Simulation summary

1. ScGdSb₄ in Amm2: PET-OMat-S (machine-learned potential) (remark: without LO-TO splitting) ω_max(Γ) 161 cm^-1
2. In3Cu3Sn2 in Pmm2: MACE-MPA-0 (machine-learned potential) (remark: without LO-TO splitting) ω_max(Γ) 181 cm^-1
3. molybdenum mononitride in P6₃/mmc, (0001) plane strained biaxially by -2.4%, remaining dimensions unchanged: DFT (PBEsol) (remark: without LO-TO splitting) ω_max(Γ) 671 cm^-1
4. ZnTiO3 in Pna21: rigid-ion Morse (force field) (remark: doubtful; without LO-TO splitting) ω_max(Γ) 815 cm^-1
5. NbCd₂ScO₆ in P4/mmm: PET-OMat-S (machine-learned potential) (remark: without LO-TO splitting) ω_max(Γ) 751 cm^-1
6. ordered InP₀.₅Sb₀.₅ in P4̄m2, under +1.2% shear between [100] and [001]: DFT (LDA) (remark: without LO-TO splitting) ω_max(Γ) 287 cm^-1
7. PbGe₃ in P3m1, cell parameters taken from SnGe₃: DFT (PBEsol) (remark: without LO-TO splitting) ω_max(Γ) 275 cm^-1
8. ZrSi₅Ge₆ in Pmm2: PET-OMAD-S (machine-learned potential) (remark: without LO-TO splitting) ω_max(Γ) 386 cm^-1
9. magnesium monosulfide in P6₃mc, under biaxial strain of -1.5% in the (112̄0) plane: DFT (PBEsol) (remark: without LO-TO splitting) ω_max(Γ) 396 cm^-1 [measured: unstrained MgS (Fm-3m): highest zone-centre phonon = 240 cm⁻¹ (infrared spectroscopy)]
10. AlBiSe₃ in R3c: PBE+D3(BJ) (remark: without LO-TO splitting) ω_max(Γ) 292 cm^-1
11. PtCoGeSi in Pm: PET-OMat-S (machine-learned potential) (remark: without LO-TO splitting) ω_max(Γ) 434 cm^-1
12. Cd₂MgSSe₂ in Imm2: DFT (LDA) (remark: doubtful; without LO-TO splitting) ω_max(Γ) 348 cm^-1
13. ZrSiC2 in P3m1: PET-MAD-S 1.6 (machine-learned potential) (remark: without LO-TO splitting) ω_max(Γ) 887 cm^-1
14. ordered In₀.₂Ga₀.₈As in Imm2: GFN1-xTB (tight binding) (remark: without LO-TO splitting) ω_max(Γ) 243 cm^-1
15. V₂FeCuO₇ in C2: MACE-MPA-0 (machine-learned potential) (remark: without LO-TO splitting) ω_max(Γ) 849 cm^-1
16. ordered PbSe₀.₅Te₀.₅ in P3m1, cell parameters taken from Hg₂SeTe: DFT (PBE) (remark: without LO-TO splitting) ω_max(Γ) 129 cm^-1
17. InCuNi₂ in F4̄3m: MACE-MPA-0 (machine-learned potential) (remark: without LO-TO splitting) ω_max(Γ) 201 cm^-1
18. In₃As₂Sb in I4̄m2: DFT (LDA) (remark: without LO-TO splitting) ω_max(Γ) 211 cm^-1
19. FeTaSb in F4̄3m, cell parameters taken from VFeSb: DFT (PBEsol) (remark: without LO-TO splitting) ω_max(Γ) 326 cm^-1
20. Ga₄Na in I4/mmm, uniaxial strain ∥ [001]: -0.5%: DFT (PBEsol) (remark: without LO-TO splitting) ω_max(Γ) 252 cm^-1
21. RuAl2 in I4/mmm: MACE-MPA-0 (machine-learned potential) (remark: without LO-TO splitting) ω_max(Γ) 419 cm^-1
22. ζ-Fe2N-type tungsten hemicarbide, uniaxial strain ∥ [001]: -1.6%: DFT (PBEsol) (remark: without LO-TO splitting) ω_max(Γ) 769 cm^-1
23. tetradymite-type Sb2SeTe2 in R-3m, +1.6% biaxial strain in the (0001) plane: PET-OMAD-S+D3(BJ) (machine-learned potential) (remark: without LO-TO splitting) ω_max(Γ) 171 cm^-1 [measured: unstrained Sb2SeTe2 (rhombohedral tetradymite-type, R-3m): highest zone-centre phonon = 168 cm⁻¹ (300 K, polarised micro-Raman)]
24. B2 cobalt monoaluminide in Pm3̄m, +4.5% uniaxial deformation along [111], cell otherwise fixed: EAM (force field) (remark: without LO-TO splitting) ω_max(Γ) 362 cm^-1
25. Ag3Bi2PS6 in P-3m1: PET-OMat-S (machine-learned potential) (remark: without LO-TO splitting) ω_max(Γ) 261 cm^-1
26. cubic strontium zirconium trioxide: rev-vdW-DF2 (remark: without LO-TO splitting) ω_max(Γ) 539 cm^-1
27. Mn2OSe in P-4m2: DFT (PBEsol) (remark: without LO-TO splitting) ω_max(Γ) 510 cm^-1
28. L12-ordered PdFe₃: DFT (r2SCAN) (remark: without LO-TO splitting) ω_max(Γ) 278 cm^-1
29. Ge₃S₂Te in P3̄m1: DFT (PBE) (remark: without LO-TO splitting) ω_max(Γ) 234 cm^-1
30. ScAsO4 in I-4, on the lattice of AlAsO4: DFT (PBE) (remark: without LO-TO splitting) ω_max(Γ) 860 cm^-1
31. scandium diboride in P6/mmm, cell parameters taken from YB₂: DFT (PBEsol) (remark: without LO-TO splitting) ω_max(Γ) 591 cm^-1
32. Hg3ZnSSe3 in R3m: Stillinger-Weber (force field) (remark: without LO-TO splitting) ω_max(Γ) 389 cm^-1